crystal & space group & functional & average volume per atom [Å^3/atom] & measured \\
\hline
CuAu-ordered Ga2AsP & P-4m2 & GFN1-xTB (tight binding) & 23 & - \\
cubic BP & - & PBEsol & 12 & volume 11.77 Å³/atom (diffraction) \\
As$_{5}$Ga$_{2}$In$_{4}$P & #8 & PBE & 27 & - \\
Al$_{2}$GaIn$_{3}$N$_{6}$ & #8 & PET-OMAD-S (machine-learned potential) & 13 & - \\
HfTi3 & Imm2 & PBE & 19 & - \\
delafossite CoO$_{2}$Pd & - & PET-OMAD-S (machine-learned potential) & 10 & - \\
ordered Zn$_{0.75}$Hg$_{0.25}$Te & #215 & Stillinger-Weber (force field) & 30 & - \\
ordered In$_{0.5}$Ga$_{0.5}$P & #31 & PET-OMat-S+D3(BJ) (machine-learned potential) & 23 & - \\
Al$_{4}$Ga$_{2}$InP$_{8}$Sc & #6 & r2SCAN & 22 & - \\
NbWS4 & Cm & PBE+D3(BJ) & 18 & - \\
WNi4 & I4/m & SevenNet-0 (machine-learned potential) & 12 & volume 11.67 Å³/atom (diffraction) \\
I-AuBr & I41/amd & SevenNet-0 (machine-learned potential) & 33 & volume 27.85 Å³/atom (diffraction) \\
CrNb2CN2 & Imm2 & SevenNet-0 (machine-learned potential) & 11 & - \\
M-NbO$_{4}$Y & - & PBEsol & 12 & volume 12.22 Å³/atom (diffraction) \\
ordered In$_{0.5}$Ga$_{0.25}$Al$_{0.25}$P & #8 & PET-OMAD-S (machine-learned potential) & 23 & - \\
MgZn3S2Se2 & Fmm2 & PBE+D3(BJ) & 22 & - \\